First-principles data

SrBa3Na4As4 in P-43m, cubic
functional: PBEsol
cell volume per atom: 32.9 A^3/atom

PbCs2I2At2 in I4/mmm, tetragonal, P = 1.5 GPa
functional: r2SCAN
cell volume per atom: 50.9 A^3/atom

ZrHf3O in Pm-3m, cubic
functional: LDA
lowest optical-branch frequency at the BZ center (negative for an imaginary mode): 115.2 cm-1

Y2H2Te3Se in Pm, monoclinic
functional: r²SCAN+D3(BJ)
conduction-band effective mass: 0.69 m_0

Pt2CdSi2 in C2/m, monoclinic
functional: HSE06
remark: without LO-TO splitting
highest-frequency Γ mode without LO–TO splitting: 406 cm-1

CaYAuAg in F-43m
functional: TPSS
cell volume per atom: 23.4 A^3/atom

BAl3AsSb3 in R3m
functional: PET-OMAD-S (machine-learned potential)
E_form: 0.05 eV atom⁻¹

TiGeO4 in P21/c
functional: r2SCAN
E_form: -2.57 eV atom⁻¹

Eu4AgAs in Cmmm
functional: HSE06+D3(BJ)
remark: without LO-TO splitting
highest-frequency Γ mode without LO–TO splitting: 127 cm-1

Cu3MgS2Te2 in R3m, rhombohedral
functional: PBEsol
electronic density of states near the Fermi level (within about 0.2 eV): 0.531 states/eV per atom

rock-salt indium monophosphide, +1% biaxial strain in (110), no Poisson relaxation
functional: GFN1-xTB (tight binding)
remark: without LO-TO splitting
highest-frequency Γ mode without LO–TO splitting: 230 cm-1
experiment: unstrained InP (zincblende, F-43m): highest zone-centre phonon 308.2 cm⁻¹ (4.2 K, quoted from earlier work)

SnPb2SSe2 in P-3m1, trigonal, biaxial ε_∥ = -1%, (10-10) plane
functional: PBEsol
remark: without LO-TO splitting
highest-frequency Γ mode without LO–TO splitting: 205 cm-1

BeCdSSe in P3m1, trigonal
functional: r2SCAN
density: 4.566 g/cm³
average nearest-neighbor distance: 2.283 Å
lattice parameter a: 3.869 Å
unit-cell edge length c: 19.56 Å
mean bond length between the Be site and its 4 nearest neighbours: 2.289 Å

SnAgIn in P4/nmm
functional: r2SCAN
cell volume per atom: 23.1 A^3/atom

Sn3Se4Te2 in P3m1, trigonal
functional: rVV10
lowest optical-branch frequency at the BZ center (negative for an imaginary mode): 17.78 cm-1

lithium cadmium borate (LiCdBO3) in P-1, triclinic
functional: r²SCAN+D3(BJ)-ATM
remark: doubtful: it includes the strain energy of another functional's geometry
E_form: -2.16 eV atom⁻¹

PtSrSi2 in R-3m, rhombohedral
functional: HSE06
cell volume per atom: 20.7 A^3/atom

lithium monoboride (LiB) in P6_3/mmc, hexagonal
functional: HSE06
lowest optical-branch frequency at the BZ center (negative for an imaginary mode): 101.3 cm-1

InSc in P4/mmm
functional: PBEsol
remark: without LO-TO splitting
highest-frequency Γ mode without LO–TO splitting: 205 cm-1

LiZrHf2N in P4/mmm, tetragonal
functional: PET-OMat-S (machine-learned potential)
remark: without LO-TO splitting
highest-frequency Γ mode without LO–TO splitting: 552 cm-1

MoTiW2S8 in Pmm2, orthorhombic
functional: HSE06
computed band gap E_g: 0.00 eV

Ga2SrP2 in P6_3/mmc, hexagonal, fixed SrAl2P2 cell
functional: evGW@r²SCAN
computed band gap E_g: 0.88 eV

TiClI3 in P6_3mc, hexagonal, P = 6 GPa
functional: PBEsol+DMFT
long-time d-shell moment in the paramagnet (maximum over sites): 0.000 μ_B
highest instantaneous on-site magnetic moment of the d electrons: 1.453 μ_B

Heusler InNi2Sc
functional: PBEsol
E_form: -0.48 eV atom⁻¹